DFT results

HSE predicts that Pd2CuIn (P4/mmm, no. 123) has a calculated VBM–CBM gap of 0.0 eV. GGA-PBEsol gives CaYPd2Sn2 (P-3m1, no. 164) a calculated VBM–CBM gap of 0.0 eV. GGA-PBEsol predicts that Ti2Pt2InSb (I-42d, no. 122) (biaxially strained by +2.4% in the (001) plane) has a calculated VBM–CBM gap of 0.7 eV. TASK predicts that C24H16 (P21, no. 4) (at 8 gigapascals) has a calculated VBM–CBM gap of 0.5 eV. As measured, C24H16 (P21) has an optical gap of 2.21 eV (film, UV-vis absorption onset). HSE12 predicts that Mn2C (Pnnm, no. 58) (moments aligned in the same direction) has a calculated VBM–CBM gap of 0.0 eV. HSE gives K4NaLiB2P4 (Cm) (at 2 GPa) a calculated VBM–CBM gap of 2.5 eV. HSE gives LuTiTaO6 (P-31c, no. 163) (fixed LaTiTaO6 cell) a calculated VBM–CBM gap of 4.9 eV. HISS predicts that SrCa4Ag5 (P4/mmm, no. 123) (biaxially strained by -1% in the (001) plane) has a calculated VBM–CBM gap of 0.0 eV.